{"compound": "YLuO3", "space_group": "P3m1, no. 156", "method": "PBEsol", "volume [Å³ per atom]": 12.7}
{"compound": "Sr2TiSnO6", "space_group": "I4/m", "method": "PBEsol", "volume [Å³ per atom]": 12.5}
{"compound": "RbAu", "space_group": "Pm-3m", "measured": "volume 34.41 Å³/atom (293 K, diffraction)", "method": "vdW-DF-C09", "volume [Å³ per atom]": 31.3}
{"compound": "AlIn3AsSb3", "space_group": "R3m, no. 160", "method": "PET-OMat-S (machine-learned potential)", "volume [Å³ per atom]": 33.0}
{"compound": "MoSSe", "space_group": "Cm", "method": "rev-vdW-DF2", "volume [Å³ per atom]": 19.2}
{"compound": "Bi5Si3", "space_group": "Pm-3m, no. 221", "method": "PET-OMat-S (machine-learned potential)", "volume [Å³ per atom]": 28.2}
{"compound": "Si7C", "space_group": "P-43m, no. 215", "method": "PBEsol", "volume [Å³ per atom]": 17.2}
{"compound": "GeSiO4", "space_group": "P21/c, no. 14", "method": "SevenNet-0+D3(BJ) (machine-learned potential)", "volume [Å³ per atom]": 8.7}
{"compound": "PbFCl-type BaFCl", "measured": "volume 23.25 Å³/atom (diffraction)", "method": "PBEsol", "volume [Å³ per atom]": 22.8}
{"compound": "AuCu2", "space_group": "P-3m1, no. 164", "method": "PET-OMat-S (machine-learned potential)", "volume [Å³ per atom]": 14.2}
{"compound": "InAlBAs3", "space_group": "P3m1, no. 156", "method": "PBE", "volume [Å³ per atom]": 22.2}
{"compound": "AlGa3N4", "space_group": "Pm-3m, no. 221", "method": "MS2", "volume [Å³ per atom]": 9.3}
{"compound": "rock-salt CsCl", "measured": "volume 43.24 Å³/atom (diffraction)", "method": "MACE-MPA-0 (machine-learned potential)", "volume [Å³ per atom]": 43.7}
{"compound": "PbSnTeSe", "space_group": "P4/mmm, no. 123", "method": "PBEsol", "volume [Å³ per atom]": 30.1}
{"compound": "LiCa", "space_group": "P4/mmm, no. 123", "method": "PBEsol", "volume [Å³ per atom]": 30.6}
{"compound": "orthorhombic SrCuO2", "method": "PBE", "volume [Å³ per atom]": 14.8}
{"compound": "K5Sr2As3", "space_group": "I4/mmm, no. 139", "method": "PBE+D3(BJ)", "volume [Å³ per atom]": 34.9}
{"compound": "SnGeO4", "space_group": "Pmn21", "method": "PBE", "volume [Å³ per atom]": 11.1}
{"compound": "Zn4SeTe3", "space_group": "Cm, no. 8", "method": "r2SCAN", "volume [Å³ per atom]": 26.9}
{"compound": "SnS", "space_group": "Pnma, no. 62", "measured": "volume 24.31 Å³/atom (diffraction)", "method": "PBEsol", "volume [Å³ per atom]": 23.5}
{"compound": "AgAu", "space_group": "P4/mmm, no. 123", "method": "MACE-MPA-0 (machine-learned potential)", "volume [Å³ per atom]": 18.0}
{"compound": "Si7Ge4Sn3", "space_group": "Cm", "method": "PET-MAD-S 1.6 (machine-learned potential)", "volume [Å³ per atom]": 23.7}
{"compound": "Ge2N2O", "space_group": "Imm2, no. 44", "measured": "Ge2N2O (Cmc21): volume 13.68 Å³/atom (diffraction)", "method": "MACE-MPA-0+D3(BJ) (machine-learned potential)", "volume [Å³ per atom]": 13.7}
{"compound": "In2GaN3", "space_group": "Cm, no. 8", "method": "r²SCAN+D3(BJ)-ATM", "volume [Å³ per atom]": 14.0}